Simulation summary

## lanthanum copper oxytelluride (P2_1/m, No. 11), non-spin-polarized
r2SCAN meta-GGA results
formation energy from the elements: -2.08 eV per atom

## Bi8Ni8Pr7Zr (F-43m, No. 216)
HSE06 hybrid DFT results
formation energy from the elements: -0.78 eV per atom

## Cu3S4Sb (Pmn2_1, No. 31)
HSE06+D3 results
formation energy from the elements: -0.29 eV per atom
lab value: Cu3S4Sb (I-42m): formation enthalpy -248 kJ/mol (powder, 298 K, EMF)

## YCrB4-type AlB4Yb
DFT (PBEsol) results
formation energy from the elements: -0.48 eV per atom

## Ba5Ir2 (C2/c, No. 15)
r2SCAN meta-GGA results
formation energy from the elements: -0.17 eV per atom

## AuCa2N (Cmcm, No. 63)
r2SCAN meta-GGA results
formation energy from the elements: -0.93 eV per atom

## AgRhTe4 (P2_1/c, No. 14)
r2SCAN meta-GGA results
formation energy from the elements: -0.26 eV per atom

## In11O48TiW12 (Cmmm, No. 65)
r2SCAN+U results
formation energy from the elements: -2.12 eV per atom

## SrCaAl4O8 (P21)
r2SCAN meta-GGA results
formation energy from the elements: -3.31 eV per atom

## AuSnTi6 (Pm-3, No. 200)
r2SCAN meta-GGA results
formation energy from the elements: -0.36 eV per atom

## As24N8OsSn16Zn15 (P1, No. 1)
r2SCAN meta-GGA results
formation energy from the elements: -0.09 eV per atom

## Li3As (P63/mmc)
r2SCAN meta-GGA results
formation energy from the elements: -0.82 eV per atom
lab value: formation enthalpy -340 kJ/mol